{"formula": "Nb4Ni4Si7", "sg": "I4/mmm", "xc": "r²SCAN", "volume [Å³/atom]": 13.1}
{"formula": "Li₅NBr₂", "sg": "No. 71", "xc": "r2SCAN+rVV10", "volume [Å³/atom]": 16.9}
{"formula": "CsAgCl₃", "sg": "No. 139", "xc": "r2SCAN+rVV10", "volume [Å³/atom]": 26.9, "experiment": "volume = 28.23 Å³/atom (diffraction)"}
{"formula": "Na₂PtCl₄", "sg": "No. 83", "xc": "r²SCAN", "volume [Å³/atom]": 24.5}
{"formula": "Ac₂MgZrO₆", "sg": "No. 148", "xc": "r²SCAN", "volume [Å³/atom]": 13.8}
{"formula": "LuCoC₂", "sg": "No. 38", "xc": "r²SCAN", "volume [Å³/atom]": 11.3}
{"formula": "SmCuS₂", "sg": "No. 14", "xc": "r²SCAN", "volume [Å³/atom]": 19.3, "experiment": "volume = 19.29 Å³/atom (diffraction)"}
{"formula": "ScPdAu₃", "sg": "No. 8", "xc": "r²SCAN", "volume [Å³/atom]": 17.2}
{"formula": "YBi₂O₄Cl", "sg": "No. 123", "xc": "r2SCAN+rVV10", "volume [Å³/atom]": 16.4, "experiment": "volume = 16.46 Å³/atom (diffraction)"}
{"formula": "Sc₂GaC MAX phase", "xc": "r2SCAN+rVV10", "volume [Å³/atom]": 17.1}
{"formula": "Rb₂AgI₃", "sg": "No. 189", "xc": "r²SCAN", "volume [Å³/atom]": 48.8, "experiment": "Rb2AgI3 (Pnma): volume = 41.90 Å³/atom (diffraction)"}
{"formula": "Li2BC", "sg": "R3m", "xc": "r2SCAN+rVV10", "volume [Å³/atom]": 9.9}
{"formula": "K2CaH2I2", "sg": "I4/mmm", "xc": "optB86b-vdW", "volume [Å³/atom]": 28.2}
{"formula": "CsLa₂Te₃", "sg": "No. 187", "xc": "BEEF-vdW", "volume [Å³/atom]": 41.9}
{"formula": "YSeCl", "sg": "No. 11", "xc": "r2SCAN+D4", "volume [Å³/atom]": 29.8}
{"formula": "LiTiPd2", "sg": "Fm-3m", "xc": "r²SCAN", "volume [Å³/atom]": 14.4}